Calculated properties

[r²SCAN] Cs2SbF7 (space group Fm-3m): electronic part of the relative permittivity (εel) = 2.56, lowest zone-center optical phonon frequency = -34 cm^-1, maximum phonon frequency ω_max at Γ (with NAC) = 654 cm^-1
[r²SCAN] RbBiCl3F (space group Pmma): electronic part of the relative permittivity (εel) = 3.38
[r²SCAN] Pb₂ThSe₄ (space group I-42d, #122): electronic part of the relative permittivity (εel) = 12.58
[r²SCAN] magnesium dihydride (space group R3, #146): electronic part of the relative permittivity (εel) = 3.39, lowest zone-center optical phonon frequency = 200 cm^-1, maximum phonon frequency ω_max at Γ (with NAC) = 1503 cm^-1, mean infrared-active phonon frequency = 671 cm^-1
[HSE] Li₂TlSb (space group Fm-3m, #225): electronic part of the relative permittivity (εel) = 41.44, lowest zone-center optical phonon frequency = 51 cm^-1, maximum phonon frequency ω_max at Γ (with NAC) = 239 cm^-1
[r²SCAN] RbNbO3 (space group R3m): electronic part of the relative permittivity (εel) = 4.68, lowest optic-mode frequency ω_opt,min = 164 cm^-1, maximum phonon frequency ω_max at Γ (with NAC) = 782 cm^-1, negative-permittivity bandwidth in the 770–1250 cm⁻¹ range = 6 cm^-1
[r²SCAN] rhodium orthovanadate (space group I4₁md, #109): electronic part of the relative permittivity (εel) = 15.77
[r²SCAN] TeO2 (space group P-421m): electronic part of the relative permittivity (εel) = 4.19; vs experimental value: TeO2 (alpha, tetragonal paratellurite, P41212): electronic permittivity 5.38 (single crystal, along c, 300 K, FT-IR reflectance)
[r²SCAN] RbBa₂Nb₃O₁₀ (space group P4/mmm, #123): electronic part of the relative permittivity (εel) = 4.31, lowest optic-mode frequency ω_opt,min = 38 cm^-1, maximum phonon frequency ω_max at Γ (with NAC) = 952 cm^-1
[r²SCAN] SrCdSbH (space group P3m1, #156): electronic part of the relative permittivity (εel) = 9.71, lowest zone-center optical phonon frequency = 89 cm^-1, maximum phonon frequency ω_max at Γ (with NAC) = 1244 cm^-1, mean infrared-active phonon frequency = 115 cm^-1
[r²SCAN] InSbS₂ (space group Pc, #7): electronic part of the relative permittivity (εel) = 11.54, lowest zone-center optical phonon frequency = 42 cm^-1, maximum phonon frequency ω_max at Γ (with NAC) = 359 cm^-1, mean infrared-active phonon frequency = 66 cm^-1
[r²SCAN] Cs2BiReO6 (space group R3): electronic part of the relative permittivity (εel) = 3.36, lowest zone-center optical phonon frequency = 41 cm^-1, maximum phonon frequency ω_max at Γ (with NAC) = 905 cm^-1
[r²SCAN] BaSr₂Ti₂O₇ (space group I4/mmm, #139): electronic part of the relative permittivity (εel) = 5.01, lowest zone-center optical phonon frequency = 21 cm^-1, maximum phonon frequency ω_max at Γ (with NAC) = 690 cm^-1, ω_min of the polar optical modes = 21 cm^-1
[r²SCAN] K₂ZnOsO₆ (space group Fm-3m, #225): electronic part of the relative permittivity (εel) = 5.14, lowest zone-center optical phonon frequency = 133 cm^-1, maximum phonon frequency ω_max at Γ (with NAC) = 845 cm^-1, mean infrared-active phonon frequency = 158 cm^-1
[r²SCAN] TaOCl3 (space group P42/mnm): electronic part of the relative permittivity (εel) = 3.53, lowest optic-mode frequency ω_opt,min = 20 cm^-1, maximum phonon frequency ω_max at Γ (with NAC) = 814 cm^-1, highest principal index of refraction = 2.02, largest principal Born effective charge of Ta = 9.67 e
[r²SCAN] SmBiB2O6 (space group P-1): electronic part of the relative permittivity (εel) = 4.01, lowest optic-mode frequency ω_opt,min = 43 cm^-1, maximum phonon frequency ω_max at Γ (with NAC) = 1162 cm^-1, negative-permittivity bandwidth in the 770–1250 cm⁻¹ range = 10 cm^-1